Calculated properties

[r2SCAN+rVV10] Al3Tl5Se8 (P-42m, #111): atomic volume = 26.6 Å³ per atom
[DFT-r2SCAN] AlNd2Ge6 (C2/m, #12), (001) slab (remark: on (001), next to Ge): dissociative chemisorption energy of H2 with fragments on neighbouring sites at the r²SCAN level = -0.31 eV
[DFT-r2SCAN] In2S3 (I41/amd, #141): compression modulus = 57 GPa; vs experiment: bulk modulus = 57 GPa (powder, 300 K, synchrotron X-ray diffraction in a diamond anvil cell)
[DFT-r2SCAN] LaIrO4 (P21/c): atomic volume = 14.4 Å³ per atom
[DFT-r2SCAN] orthorhombic SnAg3, (010) slab: γ_surf = 0.80 J/m²
[DFT-r2SCAN] Pd3Sb (Pmmn), (021) surface: workfunction = 4.75 eV
[DFT-r2SCAN] NbSn11Ba4O16 (Pm, #6): E_form = -1.84 eV/atom
[DFT-r2SCAN] Cr2Hf2C3 (C2/m, #12): compression modulus = 194 GPa
[DFT-r2SCAN] ZnSc4N3 (P63/mmc), neutral Zn vacancy, Zn-rich: defect formation energy = 1.25 eV
[DFT-r2SCAN] Zn5Se4S (I-4): atomic volume = 22.1 Å³ per atom
[DFT-r2SCAN] CrNi2Se4 (Imma, #74): largest local moment = 2.75 μ_B, saturation magnetic polarisation J_s = 0.21 T, absolute spin polarisation at the Fermi level = 56 %, ferromagnetic stabilization energy relative to the lowest competing magnetic order = 18 meV per magnetic atom
[r2SCAN (on a learned potential's structures, which DFT didn't relax again where its forces were small, with any size correction from that potential's own relaxations)] V3InO9 (C2/c, #15), ion: Cu, by: interstitial, directions: 1: copper interstitial migration energy along the most favorable pathway = 0.425 eV
[r2SCAN, for its lowest face] TiNbCu (P4/nmm): specific surface energy = 2.01 J/m², electron work function = 4.51 eV
[r2SCAN+U+rVV10] VTiO4 (C2221, #20): net spin moment = 0.17 Bohr magnetons per atom
[a hydrogen-like model (on r2SCAN's band mass)] ilmenite-type ZnGeO3 (R-3), interstitial Na (remark: a hydrogen-like estimate): defect donor level below the conduction band edge = 0.02 eV, min(E_T − E_V, E_C − E_T) for the deepest defect level = 0.02 eV
[r2SCANh] double perovskite IrCeSr2O6: largest local moment = 0.50 μ_B, saturation magnetic polarisation J_s = 0.08 T, ferromagnetic stabilization energy relative to the lowest competing magnetic order = 3 meV per magnetic atom
[r2SCAN+rVV10] Pd3CdS4 (P42/m, #84), neutral Pd vacancy defect: net moment change per monovacancy (ΔM_vac) = 0.00 μ_B
[DFT-r2SCAN] Sn2Na2Se3 (P21/c, #14): net spin moment = 0.00 Bohr magnetons per atom
[the study of a defect (r2SCAN, against HSE06's band edges)] PdCs2C2 (P-3m1, #164), K at an interstitial site: defect formation energy E_f (E_F at midgap, most favorable chemical potentials) = 0.24 eV, energy to form the interstitial from its elemental reservoir at a mid-gap Fermi level = 0.22 eV
[evGW0] SnKSb (P63mc, #186): theoretical bandgap = 1.01 eV; vs experiment: band gap = 0.54 eV (powder, diffuse reflectance)
[HSE06 with spin-orbit coupling where it matters, averaged at 300 K, over all directions] Sc2BaTe4 (Pnma, #62): avg. m_h* at the HSE06 level = 0.38 m0
[r2SCAN+rVV10] AlMn2 (I4/mmm, #139): largest local moment = 3.07 μ_B, saturation magnetic polarisation J_s = 0.00 T, absolute spin polarisation at the Fermi level = 0.00 %, ferromagnetic stabilization energy relative to the lowest competing magnetic order = -50 meV per magnetic atom
[DFT-r2SCAN] B2AsP (I-42d): lowest E_f (antisite pair) = 2.49 eV
[DFT-r2SCAN] W2LaLiO8 (P-1, #2), (100) slab, on: anion: energy of adsorption E_ad of H bound to an anion = 0.69 eV
[DFT-HSE06] CuSbTe2 (Pnma, #62): theoretical bandgap = 0.76 eV
[RPBE] IrYGe2 (Immm, #71), (103) slab: DFT-RPBE adsorption energy E_ad of molecularly adsorbed H2O = -0.70 eV
[r2SCAN+U+rVV10] MnSiO3 (C2/c): rigidity modulus = 40 GPa, Young modulus = 102 GPa
[DFT-r2SCAN] PbRhSr (Pnma, #62), (101) slab: γ_surf = 0.67 J/m²
[DFT-HSE06] Bi2Ca3Te6 (R-3m, #166): theoretical direct band gap = 1.22 eV
[r2SCANh] 1T-NiLi2O2 (remark: the magnetic order is undecided): largest local moment = 1.68 μ_B, saturation magnetic polarisation J_s = 0.00 T, ferromagnetic stabilization energy relative to the lowest competing magnetic order = -1 meV per magnetic atom
[DFT-r2SCAN] half-Heusler NiTiSb: density ρ = 7.32 g cm⁻³, energy relative to competing phases = 52 meV atom⁻¹, cohesive energy per atom = 4.52 eV/atom, total density of states (TDOS) at E_F = 0.73 per eV per atom
[DFT-r2SCAN] TiZr2N2 (C2/m, #12), (20-1) slab: workfunction = 2.97 eV